Simulation summary

| Formula | Space group | System | measured | Method | Remark | Result |
|---|---|---|---|---|---|---|
| InGaAl₂P₄ | No. 6 | under uniaxial strain of +1.5% in the [010] direction, other dimensions fixed | - | r2SCAN | - | mean nearest-neighbor separation 2.391 angstrom; min. P–1NN distance 2.359 angstrom; d_max from P to its first coordination shell 2.561 angstrom |
| RbLiTa₂O₆ | No. 160 | - | - | PBE | - | electron band mass 0.70 m_0 |
| LiIn | Pm-3m | - | LiIn (Fd-3m): volume = 19.53 Å³/atom (diffraction) | r2SCAN | - | mean atomic volume 19.1 A^3/atom |
| AgCuCl₂ | No. 166 | 12 GPa | - | PBEsol | - | relative volume variation -13.00 % |
| AuGaTe₂ | No. 129 | - | - | PBE | - | mean atomic volume 24.9 A^3/atom |
| BaSrHf₂O₆ | No. 123 | (001)-plane biaxial strain: +0.75% | - | PBEsol | - | computed band gap 3.55 eV |
| Ti₃IrSi₄ | No. 6 | -2% uniaxial strain parallel to [001] | - | r2SCAN | - | D(E) averaged from about 0.2 eV below to about 0.2 eV above E_F 0.473 states/eV per atom |
| NiCoB2 | P21/m | - | - | SCAN | - | D(E) averaged from about 0.2 eV below to about 0.2 eV above E_F 0.463 states/eV per atom |
| CaZn2Cu3 | Cmmm | -1.5% uniaxial strain along [100] | - | SevenNet-0 (machine-learned potential) | - | energy relative to the unstrained structure 0.585 meV/atom; uniaxial normal stress (compression negative) -0.769 GPa |
| Ga₂ScAlO₆ | No. 1 | - | - | LDA | - | hole eff. mass (directional harmonic avg.) 3.783 m_0 |
| Sn₃Pb₃Si₂ | No. 25 | 2 GPa | - | r2SCAN | - | D(E) averaged from about 0.2 eV below to about 0.2 eV above E_F 0.143 states/eV per atom |
| ordered Si₀.₅Ge₀.₅ | No. 156 | (101̄0)-plane biaxial strain: +2% | Si0.5Ge0.5 (diamond-type random alloy, Fd-3m): highest zone-centre phonon = 490 cm⁻¹ (film, 300 K, Raman scattering) | Tersoff (force field) | without LO-TO splitting | highest optical phonon frequency at Γ 491 cm^-1 |